Computed values

Compound  Space group  System  observed  Theory  Remark  Result
Pd-Cu compound Pd2Cu5  C2/c  -  -  vdW-DF2  -  DOS within ~0.4 eV of E_F 0.303 states/eV per atom
Ni-Cu compound Ni5Cu7  P3m1  -1.2% (0001) biaxial strain  -  PBEsol  -  relative change in the (0001) interplanar spacing 0.787 %
InAl3NAs3  P3m1  -  -  PET-MAD-S 1.6 (machine-learned potential)  doubtful: the cell is unstable against strain in DFT  elastic stiffness coefficient c11 58.50 GPa; elastic stiffness coefficient c12 116.8 GPa; elastic stiffness coefficient c13 46.35 GPa; elastic stiffness coefficient c33 171.9 GPa; elastic stiffness coefficient c44 31.85 GPa
Ni-Ag-Sn compound Ni3Ag3Sn2  P4mm  -1.2% (001) biaxial strain  -  PBEsol  doubtful  strain energy E_s 0.589 meV/atom
Ba3WO6  Fm-3m  -  -  HSE06  -  V/N 17.3 Å^3/atom
CuSn2Te3  Immm  -  -  PET-OMat-S (machine-learned potential)  -  formation enthalpy -0.14 eV/atom
hafnium zirconium carbide (Hf3ZrC2)  Pm  -  -  PBEsol  -  V/N 16.1 Å^3/atom
C4H9NSe3  P212121  -  -  r2SCAN+D3(BJ)  -  V/N 13.4 Å^3/atom
silver fluoride (AgF)  -  two-dimensional structure, +1% in-plane biaxial strain  -  r2SCAN  -  electron affinity 5.24 eV
beryllium lead nitride (BePbN2)  I-42d  -  -  LDA  -  calculated band gap 0.30 eV
In  Pm-3n  -  In (I4/mmm): volume = 26.14 Å³/atom (diffraction)  r2SCAN  -  V/N 27.0 Å^3/atom
TaRuCoGa  F-43m  -1% biaxial strain in the (111) plane  -  LDA  -  μ_orb of the most magnetic element 0.024 μB; strain energy E_s 3.581 meV/atom; average of the two in-plane principal stresses (tension taken as positive) -4.286 GPa